beta-bismuth monoiodide by hybrid DFT (HSE06) -> calculated band gap E$_{g}$ 1.25 eV [measured: band gap 0.12 eV (at 316 K, by angle-resolved photoemission, on a single crystal)]
CeThO$_{4}$ (P4/mmm) by r²SCAN+rVV10 -> cell volume per atom 13.9 Å³ per atom
Pr4Sc3Rh5O18 (P21) by DFT (r2SCAN) -> cell volume per atom 11.8 Å³ per atom
Rb$_{2}$InSn$_{3}$O$_{8}$ (R$\bar{3}$m) by DFT (r2SCAN) -> enthalpy of formation -1.74 eV per atom
LuZrGe (I4/mmm) by DFT (r2SCAN) -> D$_{calc}$ 8.59 g/cm³, ΔE vs. competing phases 54 meV atom⁻¹, cohesive energy 5.37 eV per atom, DOS at the Fermi level 0.89 per eV per atom
NaAlMoO$_{4}$F$_{2}$ (P2$_{1}$/c) by DFT (r2SCAN) -> cell volume per atom 12.9 Å³ per atom
Hg2P3Cl (C2/c) by r²SCAN+rVV10 -> D$_{calc}$ 6.70 g/cm³, ΔE vs. competing phases -44 meV atom⁻¹, cohesive energy 2.55 eV per atom
LaB$_{2}$C$_{4}$ (Pmma) by DFT (r2SCAN) -> cell volume per atom 11.5 Å³ per atom
Y$_{2}$Te$_{5}$O$_{13}$ (P$\bar{1}$) by G0W0 with spin-orbit coupling -> calculated band gap E$_{g}$ 4.85 eV
La$_{2}$MgSnO$_{6}$ (R$\bar{3}$) by DFT (r2SCAN) -> D$_{calc}$ 6.66 g/cm³, ΔE vs. competing phases 14 meV atom⁻¹, cohesive energy 6.05 eV per atom
Cu3TaTe3Se (R3m) by hybrid DFT (HSE06) -> calculated minimum direct band gap 2.43 eV
NaCdTa$_{2}$S$_{4}$ (R$\bar{3}$m) by DFT (r2SCAN) -> D$_{calc}$ 6.78 g/cm³, cohesive energy 4.89 eV per atom, DOS at the Fermi level 0.28 per eV per atom
cubic palladium diselenide by r²SCAN+rVV10 -> mean absorption cross section per unit volume of a small sphere in water at wavelengths from 700 to 1350 nm 9.0 μm² per μm³, mean absorption cross section per unit volume of a small sphere in water at wavelengths from 400 to 700 nm 20.1 μm² per μm³
NaAlSe2 (I-42d) by hybrid DFT (HSE06) -> enthalpy of formation -1.19 eV per atom
CsNa$_{2}$Au$_{3}$Bi$_{2}$ (R$\bar{3}$m) by r²SCAN+rVV10 -> D$_{calc}$ 8.46 g/cm³, ΔE vs. competing phases 21 meV atom⁻¹, cohesive energy 2.80 eV per atom
post-perovskite sodium zinc fluoride (Cmcm) by DFT (r2SCAN) -> cell volume per atom 11.3 Å³ per atom [measured: NaZnF3 (Pnma): volume 11.72 Å³/atom (293 K, diffraction)]
infinite-layer SrFeO2 (P4/mmm), element: Fe by r²SCAN+U+V (U and V by linear response) -> r2SCAN+U+V band gap 1.28 eV
HoMgSn (I4/mmm) by DFT (r2SCAN) (remark: 4f moments left out) -> net spin moment 0.00 μB per atom
Nb$_{2}$OsIrSn$_{2}$ (R3m) by r²SCAN with spin-orbit coupling -> Fermi-surface-averaged spin splitting in r²SCAN 66 meV
LiZr$_{2}$N$_{3}$ (Cmcm) by hybrid DFT (HSE06) -> calculated minimum direct band gap 1.36 eV
KInS2 (I-42d) by DFT (r2SCAN) -> enthalpy of formation -1.13 eV per atom
BaBr$_{2}$Cl$_{4}$ (I4/mmm) by DFT (r2SCAN) -> enthalpy of formation -1.26 eV per atom
Ba$_{2}$MgMoO$_{6}$ (Fm$\bar{3}$m) by r²SCAN+U -> bulk modulus B$_{0}$ 134 GPa
thorium triselenide (P2$_{1}$/m) by rev-vdW-DF2 -> D$_{calc}$ 6.74 g/cm³, ΔE vs. competing phases 39 meV atom⁻¹ [measured: density 6.77 g/cm³ (ZrSe3 type, X-ray density from lattice parameters, X-ray diffraction)]
CsCl-type TlBr (Pm-3m) by DD-RSH-CAM with spin-orbit coupling -> calculated minimum direct energy gap less the fundamental gap with the dielectric-dependent range-separated hybrid DD-RSH-CAM 0.44 eV
ScC$_{2}$O$_{3}$ (P$\bar{1}$) by r²SCAN+rVV10 -> cell volume per atom 12.1 Å³ per atom
CdSbSe2I (C2/m) by hybrid DFT (HSE06) -> calculated band gap E$_{g}$ 1.81 eV
LaPtSi3 (I4mm), element: Pt by r²SCAN, with a core hole -> mean Pt 4f7/2 BE (with core hole) 72.95 eV, maximum Pt 4f7/2 BE difference between sites 0.00 eV
Ca$_{2}$HgTe (Cmcm) by DFT (r2SCAN) -> D$_{calc}$ 5.49 g/cm³, cohesive energy 2.90 eV per atom, DOS at the Fermi level 0.405 per eV per atom
La$_{2}$Ni$_{2}$Zn (Immm) by DFT (r2SCAN) -> D$_{calc}$ 7.52 g/cm³, ΔE vs. competing phases 2 meV atom⁻¹, cohesive energy 4.05 eV per atom, DOS at the Fermi level 0.77 per eV per atom
CaHfMoH$_{6}$ (F$\bar{4}$3m) by hybrid DFT (HSE06) -> calculated band gap E$_{g}$ 1.78 eV
Ta$_{3}$Te$_{2}$ (I4/mmm) by a sum over the Fermi surface (r²SCAN on LDA's structure, without spin-orbit coupling) -> highest ρλ among the transport axes 63.9 10⁻¹⁶ Ω m², spin polarization P of the electric current (P < 0 for minority spin) 0.0 %